{"formula": "V2AlC", "sg": "R3m", "experimental value": "V2AlC (211 MAX phase, P63/mmc): Debye temperature = 681 K (calorimetric)", "xc": "PBEsol", "Θ_D (elastic) [K]": 763.5}
{"formula": "MgSiAs2", "sg": "Pna21", "xc": "HSE06", "remark": "without LO-TO splitting", "ω_max(Γ) [cm⁻¹]": 413}
{"formula": "YAuSe2", "sg": "C2/m", "xc": "HSE06", "frequency of the lowest Γ-point optical mode (negative values denote imaginary frequencies) [cm⁻¹]": 55.10}
{"formula": "Sr2ZnTe2F2", "sg": "P-4m2", "xc": "PBEsol", "Hill shear modulus [GPa]": 26.32, "Young's modulus E in the Hill approximation [GPa]": 67.16, "stiffness matrix element C11 [GPa]": 101.1, "stiffness matrix element C12 [GPa]": 22.76, "stiffness matrix element C13 [GPa]": 36.41}
{"formula": "TiV2WN4", "sg": "P3m1", "xc": "PBEsol", "stiffness matrix element C33 [GPa]": 839.0, "stiffness matrix element C44 [GPa]": 240.4, "ν_H": 0.211, "aggregate compressional wave velocity V_P [km s⁻¹]": 8.704, "polycrystalline transverse sound velocity [km s⁻¹]": 5.269, "Θ_D (elastic) [K]": 831.1}
{"formula": "2H-SnS2", "case": "biaxial ε_∥ = +1.6%, (10-10) plane", "xc": "rVV10", "strain energy per atom [meV atom⁻¹]": 2.833, "average in-plane stress (σ_xx + σ_yy)/2 (tensile > 0) [GPa]": 1.157}
{"formula": "Ru3CuAl4", "sg": "Pmmm", "xc": "r2SCAN+rVV10", "calculated bandgap energy [eV]": 0.00}
{"formula": "Pt5Mg", "sg": "P4/mmm", "xc": "HSE06", "average volume per atom [A^3/atom]": 15.2}
{"formula": "Cs2BaCd2Se4", "sg": "C2/m", "case": "+1.2% uniaxial strain along [100]", "xc": "PBEsol", "frequency of the lowest Γ-point optical mode (negative values denote imaginary frequencies) [cm⁻¹]": 34.29, "average high-frequency dielectric constant": 5.191, "mean long-wavelength refractive index": 2.279}
{"formula": "AlSb", "sg": "F-43m", "experimental value": "thermal conductivity = 60 W/(m K) (sphalerite, 300 K)", "xc": "PET-MAD-S 1.6 (machine-learned potential)", "direction-averaged lattice contribution to the thermal conductivity at 300 K [W/mK]": 47.30, "mean κ_lat of the monoisotopic crystal at T = 300 K [W/mK]": 48.69}
{"formula": "AuIn", "sg": "P-1", "experimental value": "AuIn (phase not stated): formation enthalpy = -10.8 kcal/mol (298.15 K)", "xc": "PET-OMAD-S (machine-learned potential)", "E_f [eV per atom]": -0.19}
{"formula": "211 MAX phase Hf2AlC", "xc": "OFR2", "E_f [eV per atom]": -0.79}
{"formula": "PtNiRu2", "sg": "P4/mmm", "xc": "vdW-DF3-opt1", "average DOS within approximately ±0.4 eV of the Fermi level [states/eV per atom]": 1.529}
{"formula": "Zn7Sn3", "sg": "C2/m", "xc": "r2SCAN", "remark": "doubtful: it relaxed to a cell whose proportions differ from the given one's by over 8%", "average DOS within approximately ±0.2 eV of the Fermi level [states/eV per atom]": 0.299}
{"formula": "Hf2V2W3", "sg": "R-3m", "xc": "PBEsol", "B_0 [GPa]": 209}
{"formula": "LiO3", "sg": "Imm2", "xc": "r2SCAN", "average DOS within approximately ±0.4 eV of the Fermi level [states/eV per atom]": 0.200}
{"formula": "SnWS4", "sg": "P2/m", "xc": "rVV10", "frequency of the lowest Γ-point optical mode (negative values denote imaginary frequencies) [cm⁻¹]": -53.56}
{"formula": "ZrFe4Au", "sg": "F-43m", "case": "biaxial ε_∥ = -0.5%, (001) plane", "xc": "PBEsol", "average volume per atom [A^3/atom]": 13.2}
{"formula": "GdAuSTe", "sg": "R-3m", "xc": "rVV10", "E_f [eV per atom]": -1.15}
{"formula": "Ag2TeI6", "sg": "P-31m", "xc": "rVV10", "B_0 [GPa]": 19}
{"formula": "PtS2", "sg": "Fd-3m", "experimental value": "PtS2 (P-3m1): volume = 18.26 Å³/atom (diffraction)", "xc": "AM05", "average volume per atom [A^3/atom]": 20.6}
{"formula": "Ca4Zn2Ni3Ru", "sg": "Cm", "xc": "PET-OMat-S (machine-learned potential)", "E_f [eV per atom]": -0.19}
{"formula": "Co2MnSb", "sg": "Fm-3m", "case": "lattice parameters set to Co2MnGa values", "xc": "HSE06", "remark": "without LO-TO splitting", "ω_max(Γ) [cm⁻¹]": 230}
{"formula": "PbO2", "sg": "Pnma", "xc": "r2SCAN+rVV10", "average DOS within approximately ±0.4 eV of the Fermi level [states/eV per atom]": 0.531}
{"formula": "Ga2AlBN4", "sg": "R3m", "xc": "r2SCAN", "CBM effective mass [m0]": 0.27}
{"formula": "GeSnSeTe", "sg": "R-3m", "xc": "AM05+U+SOC", "remark": "doubtful: so small a gap may close between the k-points", "calculated bandgap energy [eV]": 0.07}
{"formula": "RbBeP", "sg": "P-6m2", "xc": "r2SCAN", "frequency of the lowest Γ-point optical mode (negative values denote imaginary frequencies) [cm⁻¹]": 106.6, "direction-averaged lattice contribution to the thermal conductivity at 300 K [W/mK]": 13.71, "in-plane (⊥ c) lattice thermal conductivity at 300 K [W/mK]": 17.80, "phonon thermal conductivity along the c-axis at 300 K [W/mK]": 5.531, "mean κ_lat of the monoisotopic crystal at T = 300 K [W/mK]": 13.75}
{"formula": "Ta2HfVN4", "sg": "P4mm", "xc": "vdW-DF-cx", "remark": "doubtful: it includes the strain energy of another functional's geometry", "E_f [eV per atom]": -1.33}
{"formula": "AuAs", "sg": "Cmcm", "xc": "HSE06", "average DOS within approximately ±0.2 eV of the Fermi level [states/eV per atom]": 0.333, "⟨v_F⟩ [10⁵ m/s]": 6.921}
{"formula": "Sc6InN7", "sg": "R-3", "xc": "PET-OMat-S (machine-learned potential)", "remark": "without LO-TO splitting", "ω_max(Γ) [cm⁻¹]": 568}
{"formula": "SrLiAs", "sg": "P63/mmc", "xc": "r2SCAN", "CBM effective mass [m0]": 0.43}
{"formula": "CaCuMgSi2", "sg": "I-4m2", "case": "lattice parameters set to CaAgMgSi2 values", "xc": "PBEsol", "calculated bandgap energy [eV]": 0.00}